Computed values

[r2SCAN+rVV10+SOC] TiW3 (R-3m), (0001) surface, 3.7 Å film: work function = 3.75 eV
[HISS] Al5Ru6Ti (Cmmm), (010) slab, t_film = 12.7 Å: work function = 4.77 eV
[MGGAC] Ge3SiTiW (C2), (100) slab, t_film = 4.2 Å: density of states within about 0.2 eV of the Fermi level = 0.501 states/eV per atom
[LDA] CuLa3O6, (110) thin film, thickness ≈ 10 Å, indices referred to the ordered cell, Se substituted for the outermost O: electron affinity = 5.30 eV
[PBEsol] Co4InO8 (F-43m), Rh substituting for Co, 1 in 8: density of states within about 0.4 eV of the Fermi level = 0.813 states/eV per atom, spin polarisation near the Fermi level = -29.42 %, net spin moment of the cell = 1.962 μB, largest spin moment on one atom = 0.253 μB
[HSE06] BiNbO4 (P-1): lattice constant a = 5.531 Å, lattice constant b = 7.647 Å, lattice constant c = 8.005 Å; vs observed: a = 7.61, b = 5.536, c = 7.919 Å (powder X-ray diffraction, on the paper's own axes)
[LDA] CoRh (I4_1/amd), (100) slab, t_film = 3.6 Å: net moment = 1.36 μB/atom
[r2SCAN] MnNa2O7P2 (P-1): theoretical widest gap near the Fermi level = 3.309 eV, theoretical gap between filled and empty levels = 3.309 eV
[PBEsol] MoNbSi (P-62m), (10-10) slab, t_film = 11.9 Å: density of states within about 0.2 eV of the Fermi level = 0.597 states/eV per atom
[r2SCAN] BaFeN3 (P-1), neutral V_N (site 1 of 3), supercell size: 30 atoms (remark: doubtful: the average over energy may be far from the value at the Fermi level itself, and can even change the other way): density of states within about 0.4 eV of the Fermi level = 0.237 states/eV per atom, spin polarisation near the Fermi level = 7.95 %
[HISS] K2SbBr5 (C2), (100) surface, 11.8 Å film: theoretical band gap = 3.37 eV
[r2SCAN] Ba5GaZn4 (P4/mmm), (110) slab, t_film = 8.5 Å (remark: doubtful): density of states within about 0.2 eV of the Fermi level = 0.857 states/eV per atom
[r2SCAN] C6Nb5Ti (C2/m): density of states within about 0.4 eV of the Fermi level = 0.336 states/eV per atom
[HISS] In3Ni5Sn2 (Cmcm): theoretical band gap = 0.00 eV
[rev-vdW-DF2] La2PdZn (P2_1/m), (110) slab, t_film = 10.6 Å: work function = 3.90 eV
[HSE06+BSE] CaO4Y2 (Fd-3m): refractive index at 589 nm with excitons = 1.978
[rMS-RPBEl] MgRu2ScZr2 (I4mm) (remark: doubtful: it includes the strain energy of another functional's geometry): energy of mixing from MgSc3Ru2 and MgZr3Ru2 in the P4/mmm structure = -8.773 meV/atom
[HSE06] ordered Mg0.2Cd0.8Se0.4Te0.6 (Cm), neutral Te_Cd (site 4 of 4), supercell size: 30 atoms: theoretical widest gap near the Fermi level = 1.465 eV, theoretical gap between filled and empty levels = 1.465 eV
[HSE12] AuCaIn (Pnma), (100) slab, t_film = 10.9 Å: density of states within about 0.2 eV of the Fermi level = 0.418 states/eV per atom
[HISS] Ga2SSi (I-42d), (110) slab, t_film = 7.8 Å: theoretical band gap = 1.99 eV
[PBEsol] beta-O2Pt, (001) slab, t_film = 4.7 Å: work function = 5.57 eV
[HSE06] CoPt2Pd2 (I4/mmm), (110) surface, 7.6 Å film: theoretical band gap = 0.00 eV
[PBEsol] AgBO2 (I-42d): energy of formation = -1.44 eV/atom
[PBEsol] Pt3RhRu4 (P4mm), (110) slab, t_film = 3.8 Å: theoretical band gap = 0.00 eV